Simulation summary

a monoclinic GaBaLiP2(100) slab (No. 12) (d_slab = 10.8 Å) was studied in r²SCAN, where its ionization energy equals 3.31 eV. Within GW (G₀W₀@HSE06), YAgSnTe3 (P21/m) is found to have a theoretical widest gap near the Fermi level of 1.436 eV and a theoretical gap between filled and empty levels of 1.436 eV. Within GGA-PBEsol, tetragonal YSrSe2F (No. 129) is found to have a lattice constant a of 4.053 Å, a lattice constant c of 14.30 Å, a density of 4.998 g/cm³, a mean distance to the nearest neighbour of 2.603 Å and a shortest distance between two atoms of 2.464 Å. The (11-20) surface of Hf2TiNbN4 (R3m) (7.8 Å film) was studied in GGA-PBEsol, where its density of states within about 0.2 eV of the Fermi level equals 0.494 states/eV per atom. A magnesium dopant on an indium site in tetragonal InPd2Hf (No. 123) (+1.6% biaxial strain in the (001) plane (indexed on the ordered cell), 1 in 8) was studied in SOGGA11 (remark: doubtful: it includes the strain energy of another functional's geometry), where its substitution energy equals -0.42 eV. a rhombohedral Ni6Ta7(10-11) slab (No. 166) (d_slab = 4.2 Å) was studied in EAM (force field), where its surface energy equals 2.23 J/m2. Within GGA-PBEsol, a neutral vanadium-site vacancy (next to 8 V) in tetragonal Mo2V5Nb (No. 139) (vs. pure elements, 32 atoms/cell) is found to have a formation energy of 3.06 eV. a tetragonal TiZr2O6(100) slab (No. 136) (d_slab = 4.8 Å) was studied in r2SCAN+D3(BJ)-ATM, where its electron affinity equals 3.79 eV. Within GGA-PBEsol, a tetragonal ordered CsCl0.75Br0.25(100) slab (No. 139) (d_slab = 3.5 Å) is found to have an electron affinity of 1.21 eV. A nitrogen dopant on an oxygen site in rhombohedral MnMgC2O6 (No. 148) (1-in-18 replacement) was studied in B3LYP, where its theoretical gap between filled and empty levels equals 2.433 eV, its net spin moment of the cell equals 14 μB and its largest spin moment on one atom equals 4.589 μB. A neutral Ga interstitial in In6GaN7 (Imm2) (28-atom cell, from the pure elements) was studied in PBEsol+D3(BJ) (remark: doubtful: it includes the strain energy of another functional's geometry), where its formation energy equals 3.80 eV. Within GGA-PBEsol, orthorhombic Co3Fe5B4 (No. 38) is found to have a density of states within about 0.4 eV of the Fermi level of 0.850 states/eV per atom, a spin polarisation near the Fermi level of -20.65 % and a largest spin moment on one atom of 1.844 μB. Within PET-MAD-S 1.6 (machine-learned potential), Au substituting for Pd (site 1 of 4) in NbPd9Ag2 (P4/mmm) (1 in 18) is found to have a substitution energy of 0.49 eV. A neutral oxygen self-interstitial in monoclinic VTi2O5 (No. 15) (32-atom supercell) was studied in r2SCAN+D3(BJ), where its net spin moment of the cell equals 10 μB and its largest spin moment on one atom equals 1.849 μB. When Cd0.25Zn0.75O (alloy, P63mc) is measured, the band gap is 2.46 eV (film, near-band-edge luminescence). Within HSEsol, a tetragonal ordered Cd0.25Zn0.75O(100) slab (No. 121) (d_slab = 11.7 Å) is found to have a theoretical smallest direct gap of 1.303 eV. Within DFT-LDA, a neutral sulfur antisite on the selenium site in orthorhombic ordered PbS0.75Se0.25 (No. 47) (vs. pure elements, 32 atoms/cell) (remark: doubtful: it includes the strain energy of another functional's geometry) is found to have a formation energy of -0.13 eV. Ni2PtF8 (C2/m) was studied in HSE (remark: not the ground state), where its net magnetic moment equals 0.36 μB/atom. Within PBEsol+DMFT, a selenium dopant on a chlorine site in tetragonal HgMnRb2Cl6 (No. 139) (1-in-18 replacement) (remark: not the ground state) is found to have a largest lasting moment of a d shell in the paramagnet of 4.765 μB and a largest instantaneous moment of a d shell of 4.790 μB. an orthorhombic Bi2MgSr2(100) slab (No. 36) (d_slab = 4.9 Å) was studied in r²SCAN, where its theoretical band gap equals 0.67 eV. Within r²SCAN, Ca2NiO4 (Fd-3m) is found to have a shear modulus (Hill average) of 50.76 GPa, a Young's modulus (Hill average) of 133.7 GPa, an elastic constant C11 of 216.6 GPa, an elastic constant C12 of 74.81 GPa, an elastic constant C44 of 40.49 GPa and a largest spin moment on one atom of 2.037 μB. rhombohedral Bi3Sn2In5Au5 (No. 160) was studied in GGA-PBEsol, where its formation energy equals -0.14 eV/atom. A neutral Ag-on-In antisite in Ag6InSb (Pmm2) (32-atom cell, from the pure elements) was studied in BLYP (remark: doubtful: it includes the strain energy of another functional's geometry), where its formation energy equals -0.25 eV. Within M06-2X, a neutral S vacancy in AgHS (C2/m) (24-atom cell) is found to have a theoretical widest gap near the Fermi level of 4.970 eV and a theoretical gap between filled and empty levels of 4.970 eV. Within r2SCAN+SOC, a tetragonal TaNa3S4(100) slab (No. 121) (d_slab = 15.4 Å) (remark: doubtful: it includes the strain energy of another functional's geometry) is found to have a surface energy of 0.41 J/m2. A neutral mercury-site vacancy (site 1 of 3) in monoclinic ordered Hg0.6Zn0.4Te (No. 8) (30-atom supercell) was studied in r²SCAN, where its mean outward shift of the defect site's first shell of neighbours equals -0.263 Å and its largest shift of a host atom equals 0.304 Å. monoclinic Na8SbSe7 (No. 8) (middle dopant pair) was studied in r2SCAN+rVV10 (remark: doubtful), where its interaction energy of the pair (negative for attraction) equals -0.714 eV. A bromine dopant on a selenium site (next to 2 Cu and 2 Rh) in monoclinic RhCu2Se4 (No. 10) (1-in-16 replacement) was studied in HSE, where its density of states within about 0.4 eV of the Fermi level equals 0.299 states/eV per atom. Within GGA-PBEsol, hexagonal Pd3Ti3Ge2Si (No. 189) is found to have a formation energy of -0.81 eV/atom. A neutral indium self-interstitial in cubic In2AuNa3 (No. 227) (vs. pure elements, 24 atoms/cell) was studied in DFT-LDA (remark: doubtful: it includes the strain energy of another functional's geometry), where its formation energy equals 0.29 eV. A neutral arsenic-site vacancy (site 5 of 6) in orthorhombic ordered Ga0.375Al0.625As (No. 25) (64-atom supercell) was studied in HSE, where its theoretical widest gap near the Fermi level equals 1.264 eV and its theoretical gap between filled and empty levels equals 0.000 eV. The (110) surface of LaNb2O6 (C2/m) (3.7 Å film) was studied in HSE, where its theoretical band gap equals 0.00 eV. Within r²SCAN, Ga substituting for Al in HfTiPd4Al2 (P-6m2) (1 in 8) is found to have a density of states within about 0.4 eV of the Fermi level of 0.558 states/eV per atom.